First-principles data

DFT (PBEsol) gives Sn substituting for Nb (3-fold site) in NaLiNb2O6 (R3) (1 in 8) a lattice constant a of 5.298 angstrom, a lattice constant c of 14.81 angstrom, a mean distance between the dopant and its 3 nearest neighbours of 2.030 angstrom and a volume change per atom of 0.922 %.
DFT (PBEsol) gives the (110) surface of Heusler ZrCu2Al (Fm-3m) (4.4 Å film) an average nearest-neighbor distance of 2.635 angstrom, a film thickness (nucleus to nucleus) of 2.715 angstrom and a smallest interatomic separation of 2.597 angstrom.
r2SCAN meta-GGA predicts that In₂CO (R3m, rhombohedral) has an electronic DOS in a window of about ±0.4 eV centered on the Fermi energy of 0.160 states/eV per atom.
DFT (PBE) gives SrCaSn₂O₆ (Fm3̄m, cubic) (remark: doubtful) a hole conductivity effective mass (directional harmonic mean) of 1.035 m₀.
DFT (PBE) gives CoCu (C2/m, monoclinic) a formation enthalpy of 0.17 eV per atom.
r2SCAN meta-GGA predicts that the neutral nitrogen interstitial in Be₅Sc (P6/mmm, hexagonal) (36-atom cell, Sc-rich) has an E_f of -0.34 eV.
DFT-LDA predicts that a 2D form of InSe (R3m, rhombohedral) (3 layers) has an electron affinity χ of 4.90 eV. When InSe (layered, R3m) is measured, the electron affinity is 4.45 eV (few layers).
PET-OMat-S+D3(BJ) (machine-learned potential) predicts that YSc₄N₅(100) (C2/m, monoclinic) (13.9 Å film) has a surface energy γ of 3.33 J m⁻².
DFT (PBEsol) gives ordered Hf₀.₅Ti₀.₅O₂(100) (C2/m, monoclinic) (5.1 Å film) an electron affinity χ of 3.25 eV.
DFT (PBEsol) predicts that the (100) surface of YAgSb2 (P4/nmm) (8.6 Å film) (remark: doubtful) has an electronic DOS in a window of about ±0.2 eV centered on the Fermi energy of 0.578 states/eV per atom.
PBE+D3(BJ) gives TiSn2S6 (C2/m) (remark: doubtful: the gap is so narrow that the bands may be crossed or inverted) a theoretical lowest direct band-gap energy E_dir of 0.476 eV.
DFT (PBE) gives FeCo (Pm-3m) a largest local spin magnetic moment μ_spin of 2.719 μ_B. Measurements on it find an ordered moment of 2.9 μB (for Fe).
r2SCAN meta-GGA predicts that the (010) surface of CaAg (Cmcm) (22.8 Å film) (remark: doubtful) has an electronic DOS in a window of about ±0.2 eV centered on the Fermi energy of 0.633 states/eV per atom.
DFT (PBEsol) gives Al₂Cu (P3̄m1, trigonal) (remark: doubtful) an average electron speed at the Fermi level of 9.273 10⁵ m/s.
GLLB-SC gives Zn₅SSe₂Te₂ (Cm, monoclinic) an electron effective mass m* of 0.11 m₀.
PET-OMat-S (machine-learned potential) gives a neutral arsenic-site vacancy in a sheet of GeAsSe (24-atom cell, from the pure elements) an E_f of 1.29 eV.
PET-MAD-S 1.6+D3(BJ) (machine-learned potential) predicts that Sc₄Ga₃AlN₈ (Cm, monoclinic) has a Debye temperature from elastic constants of 793.1 K.
RPBE predicts that the (110) surface of PbCl2 (Fm-3m) (7.3 Å film) has a theoretical lowest direct band-gap energy E_dir of 3.231 eV. Measurements on bulk PbCl2 (orthorhombic, Pnma) find a band gap of 4.86 eV (5 K, from n=1 and n=2 excitons, assumed hydrogenic, exciton series).
DFT (PBEsol) gives sulfur incorporated on the chlorine sublattice (next to 2 Ti) in a sheet of ZnTiO₂Cl₂ (1 in 8) a net spin magnetization integrated over the cell of 1 μ_B and a largest local spin magnetic moment μ_spin of 0.436 μ_B.
r2SCAN+rVV10 gives fluorine incorporated on the oxygen sublattice (site 1 of 3) in thortveitite-type Cd₂V₂O₇ (1 in 21) (remark: doubtful: it includes the strain energy of another functional's geometry) a substitutional energy of 0.13 eV.
r2SCAN meta-GGA predicts that SrGaSiH (P3m1, trigonal) has a lattice constant a of 4.165 angstrom, a lattice constant c of 4.991 angstrom and a density of 4.128 g/cc. In experiments on SrGaSiH (P3m1), a = 4.188, c = 5.003 Å (diffraction).
r2SCAN meta-GGA gives W3GeSi5 (Fmm2) (remark: doubtful) an electronic DOS in a window of about ±0.2 eV centered on the Fermi energy of 0.079 states/eV per atom.
r2SCAN meta-GGA gives ordered AlP₀.₅As₀.₅(110) (Pmn2₁, orthorhombic) (6.8 Å film) a theoretical band-gap energy of 2.06 eV.
PBE0@PBE predicts that quartz-type GeO₂(0001) (5.8 Å film) has a theoretical lowest direct band-gap energy E_dir of 4.574 eV. As measured, bulk GeO2 (hexagonal, quartz type, P3121) has a band gap of 6.6 eV.